r²SCAN gives hexagonal close-packed nickel a density of states within about 0.2 eV of the Fermi level of 1.631 states/eV per atom, a mean Fermi velocity of 2.413 10⁵ m/s, a spin polarisation near the Fermi level of -82.41 % and a largest spin moment on one atom of 0.747 μB. Experiment gives Ni (Fm-3m) an ordered moment of 0.6 μB (for Ni, reduced to saturation at 0 K).
r²SCAN gives a (10-10)-oriented surface of trigonal Hf2VN3 (#164) (5.4 Å film) (remark: doubtful) a density of states within about 0.2 eV of the Fermi level of 0.289 states/eV per atom.
r²SCAN gives a (100)-oriented surface of monoclinic Pd4Au2Cu5 (#12) (6.4 Å film) (remark: doubtful) a density of states within about 0.2 eV of the Fermi level of 0.446 states/eV per atom.
BEEF-vdW gives a (001)-oriented surface of tetragonal MoCo8 (#139) (5.2 Å film) (remark: doubtful) a density of states within about 0.2 eV of the Fermi level of 1.629 states/eV per atom, a spin polarisation near the Fermi level of -69.54 % and a largest spin moment on one atom of 1.691 μB.
TM gives a (001)-oriented surface of tetragonal NbGa (#141) (4.9 Å film) a density of states within about 0.2 eV of the Fermi level of 0.374 states/eV per atom.
rMS-RPBEl predicts that cubic TaMn2Ge (#225) has a density of states within about 0.2 eV of the Fermi level of 0.534 states/eV per atom, a mean Fermi velocity of 2.870 10⁵ m/s, a spin polarisation near the Fermi level of -17.59 % and a largest spin moment on one atom of 2.983 μB.
r²SCAN gives a (100)-oriented surface of tetragonal Ag5Cu3 (#107) (9.9 Å film) a density of states within about 0.2 eV of the Fermi level of 0.286 states/eV per atom.
HSE06 predicts that a (110)-oriented surface of tetragonal Nb4Ru5Zn (#123) (8.9 Å film) (remark: doubtful) has a density of states within about 0.2 eV of the Fermi level of 0.458 states/eV per atom.
LDA predicts that tetragonal In4Sn (#125) has a density of states within about 0.2 eV of the Fermi level of 0.506 states/eV per atom.
PBEsol predicts that a (100)-oriented surface of tetragonal Mn2AlSi (#139) (7.5 Å film) has a density of states within about 0.2 eV of the Fermi level of 0.742 states/eV per atom, a spin polarisation near the Fermi level of -10.92 % and a largest spin moment on one atom of 2.692 μB.
v2-sregTM gives cubic IrIn2 (#225) a density of states within about 0.2 eV of the Fermi level of 0.497 states/eV per atom and a mean Fermi velocity of 8.244 10⁵ m/s.
HISS gives the (100) surface of Hf2WIrO8 (Cmm2) (10.2 Å film) (remark: doubtful: the run may have ended in a false, metastable or unconverged electronic or spin state) a density of states within about 0.2 eV of the Fermi level of 0.259 states/eV per atom.
PBEsol gives a (010)-oriented surface of monoclinic W2Mo2Co (#8) (9.4 Å film) (remark: doubtful) a density of states within about 0.2 eV of the Fermi level of 0.933 states/eV per atom, a spin polarisation near the Fermi level of 0.54 % and a largest spin moment on one atom of 1.063 μB.
PBEsol gives a (010)-oriented surface of monoclinic La2ZnSi (#11) (10.3 Å film) a density of states within about 0.2 eV of the Fermi level of 0.987 states/eV per atom.
PBEsol predicts that a (101)-oriented surface of tetragonal Y5Au4Al (#123) (10.5 Å film) has a density of states within about 0.2 eV of the Fermi level of 0.850 states/eV per atom.
SG4 gives a (001)-oriented surface of tetragonal Nb4O5 (#137) (4.8 Å film) a density of states within about 0.2 eV of the Fermi level of 0.558 states/eV per atom.
PBEsol predicts that tetragonal Ga2SbS4 (#87) has a density of states within about 0.2 eV of the Fermi level of 0.582 states/eV per atom, a shear modulus (Hill average) of 14.75 GPa, a Young's modulus (Hill average) of 36.90 GPa, an elastic constant C11 of 54.12 GPa, an elastic constant C12 of 0.15 GPa and an elastic constant C13 of 6.60 GPa.
BEEF-vdW gives cubic Sc2IrCo (#225) a density of states within about 0.2 eV of the Fermi level of 0.341 states/eV per atom, a mean Fermi velocity of 5.349 10⁵ m/s, a spin polarisation near the Fermi level of 31.21 % and a largest spin moment on one atom of 0.762 μB.
r2SCAN+rVV10 predicts that a (110)-oriented surface of orthorhombic V3C (#63) (8.4 Å film) has a density of states within about 0.2 eV of the Fermi level of 0.651 states/eV per atom.
r²SCAN predicts that a (010) slab of YPd6Zn5 (about 12 Å thick ({110} on the underlying tetragonal axes), with Ni for the outermost Pd) has a density of states within about 0.2 eV of the Fermi level of 0.455 states/eV per atom.
BEEF-vdW gives a (110) slab of LaCu2 (about 13 Å thick, with Ag for the outermost Cu) a density of states within about 0.2 eV of the Fermi level of 0.712 states/eV per atom.
LDA predicts that a (100)-oriented surface of tetragonal LaPt2ZnSi (#129) (8.4 Å film) has a density of states within about 0.2 eV of the Fermi level of 0.643 states/eV per atom.
PBEsol gives a (001)-oriented surface of cubic NbSi (#198) (10.0 Å film) a density of states within about 0.2 eV of the Fermi level of 0.586 states/eV per atom.
r2SCAN+SOC gives a (110)-oriented surface of tetragonal Zr3In2Al (#123) (6.5 Å film) a density of states within about 0.2 eV of the Fermi level of 1.013 states/eV per atom.
SOGGA predicts that a (100)-oriented surface of tetragonal Cs3PtO4 (#139) (6.7 Å film) has a density of states within about 0.2 eV of the Fermi level of 1.448 states/eV per atom.
PBEsol gives a (110)-oriented surface of tetragonal Hf2MoRu (#123) (4.6 Å film) a density of states within about 0.2 eV of the Fermi level of 1.060 states/eV per atom.
PBEsol gives a (0001) film of CrAl3 (about 9 Å thick, with Ga for the outermost Al) a density of states within about 0.2 eV of the Fermi level of 0.474 states/eV per atom, a spin polarisation near the Fermi level of -7.57 % and a largest spin moment on one atom of 2.502 μB.
r²SCAN predicts that the (11-20) surface of Mn2Co2SiGe (P-6m2) (7.9 Å film) has a density of states within about 0.2 eV of the Fermi level of 0.632 states/eV per atom, a spin polarisation near the Fermi level of -14.18 % and a largest spin moment on one atom of 3.430 μB.
HSE06 gives a (110)-oriented surface of monoclinic Ti8C3N2 (#12) (15.4 Å film) a density of states within about 0.2 eV of the Fermi level of 0.426 states/eV per atom.
rev-vdW-DF2 predicts that a (11-20) slab of HfTe (about 7 Å thick, with S for the outermost Te) has a density of states within about 0.2 eV of the Fermi level of 0.501 states/eV per atom.
r2SCAN+rVV10 predicts that tetragonal ZrTi2V2N5 (#139) has a density of states within about 0.2 eV of the Fermi level of 0.553 states/eV per atom.
PBEsol predicts that a (110) film of TiRuRhZn (about 8 Å thick, with Pd for the outermost Rh) (remark: doubtful) has a density of states within about 0.2 eV of the Fermi level of 0.589 states/eV per atom.